1. lutetium yttrium carbide Lu$_3$YC$_3$ in R3c, temperature: 600, bands: hse06, carriers: holes, doping: 19: phonons at Γ and the response to a field (r²SCAN) static permittivity, as AMSET was given it 60.2, polar phonon's effective energy 40 meV
2. Cs$_2$Ba$_2$ZrSb$_2$Te$_2$ in P2$_1$/c, temperature: 300: Boltzmann equation in PET-MAD, on a structure that the potential relaxed and DFT didn't mean lattice thermal conductivity at 300 K by the Boltzmann equation in a learned potential 0.26 W/(m K), lattice thermal conductivity in its best direction at 300 K by the Boltzmann equation in a learned potential 0.30 W/(m K), lattice thermal conductivity in its worst direction at 300 K by the Boltzmann equation in a learned potential 0.23 W/(m K), ratio of the best direction's lattice thermal conductivity to the worst's at 300 K by the Boltzmann equation in a learned potential 1.28, mean lattice thermal conductivity with one isotope of each element at 300 K by the Boltzmann equation in a learned potential 0.27 W/(m K), mean width of the phonons, as a share of their frequency, at 300 K by the Boltzmann equation in a learned potential 5.17 %
3. beryllium tantalum oxide BeTa$_2$O$_6$ in P4$_2$/mnm: r²SCAN volume 10.4 Å³ per atom
4. PbSb2O6-type CaSb$_2$O$_6$: HSE06 calculated least direct gap 5.10 eV
5. MgGeTeO$_6$(111) surface in P4$_2$nm: r²SCAN (remark: may be polar) surface energy 1.47 J/m²
6. copper nickel tin oxide Cu$_2$NiSnO$_4$ in P2/m, temperature: 300: r²SCAN+U (remark: without scattering by spins) lattice thermal conductivity in its best direction at 300 K by the Boltzmann equation in r2SCAN+U 30.98 W/(m K), mean lattice thermal conductivity with one isotope of each element at 300 K by the Boltzmann equation in r2SCAN+U 20.35 W/(m K), lattice thermal conductivity along a at 300 K by the Boltzmann equation in r2SCAN+U 13.10 W/(m K), lattice thermal conductivity along b at 300 K by the Boltzmann equation in r2SCAN+U 15.31 W/(m K), lattice thermal conductivity along c at 300 K by the Boltzmann equation in r2SCAN+U 29.25 W/(m K)
7. intermetallic YRu$_2$ in Fd-3m: r²SCAN shear modulus 30 GPa, Young's modulus 86 GPa
8. rhombohedral MoBO3 in R-3c, temperature: 300, mass of: Mo, mass: 45.0: Boltzmann equation in r²SCAN, with Mo's mass set to 45 (remark: without scattering by spins) mean lattice thermal conductivity at 300 K by the Boltzmann equation in r2SCAN, with one element's mass changed 38.85 W/(m K), lattice thermal conductivity in its best direction at 300 K by the Boltzmann equation in r2SCAN, with one element's mass changed 39.51 W/(m K), lattice thermal conductivity in its worst direction at 300 K by the Boltzmann equation in r2SCAN, with one element's mass changed 37.52 W/(m K), ratio of the best direction's lattice thermal conductivity to the worst's at 300 K by the Boltzmann equation in r2SCAN, with one element's mass changed 1.05, mean lattice thermal conductivity with one isotope of each element at 300 K by the Boltzmann equation in r2SCAN, with one element's mass changed 40.20 W/(m K), lattice thermal conductivity along a at 300 K by the Boltzmann equation in r2SCAN, with one element's mass changed 39.51 W/(m K)
9. SrZn2O3 in Imm2: r²SCAN density 5.59 g/cm³, energy above competing phases 38 meV/atom, cohesive energy 4.27 eV/atom
10. yttrium titanium oxide Y$_2$Ti$_2$O$_7$ in P-1: r²SCAN bulk modulus 167 GPa; vs observed: Y2Ti2O7 (Fd-3m): bulk modulus = 170.7 GPa (single crystal, resonant ultrasound spectroscopy)
11. LaGeAsO$_6$ in P312, temperature: 300: Boltzmann equation in r²SCAN mean lattice thermal conductivity at 300 K by the Boltzmann equation in r2SCAN 10.10 W/(m K), lattice thermal conductivity in its worst direction at 300 K by the Boltzmann equation in r2SCAN 7.69 W/(m K), ratio of the best direction's lattice thermal conductivity to the worst's at 300 K by the Boltzmann equation in r2SCAN 1.47, mean width of the phonons, as a share of their frequency, at 300 K by the Boltzmann equation in r2SCAN 1.18 %, share of the lattice thermal conductivity that is tunnelling between modes at 300 K by the Boltzmann equation in r2SCAN 2.84 %
12. manganese iron boride MnFeB$_4$ in Pmc2$_1$: r²SCAN volume 7.2 Å³ per atom
13. pyrochlore Lu$_2$V$_2$O$_7$: r²SCAN+U Young's modulus 263 GPa
14. intermetallic TiMo$_4$Al$_3$ in Im-3m: r²SCAN density 6.99 g/cm³, energy above competing phases 326 meV/atom, cohesive energy 4.75 eV/atom, states at Fermi level 0.85 per eV per atom
15. aluminum tin sulfide Al$_2$SnS$_4$ in I4: r²SCAN density 3.03 g/cm³, energy above competing phases 44 meV/atom, cohesive energy 4.18 eV/atom
16. lithium titanium selenide Li$_2$TiSe$_3$ in C2/m: r²SCAN+rVV10 formation energy -1.37 eV per atom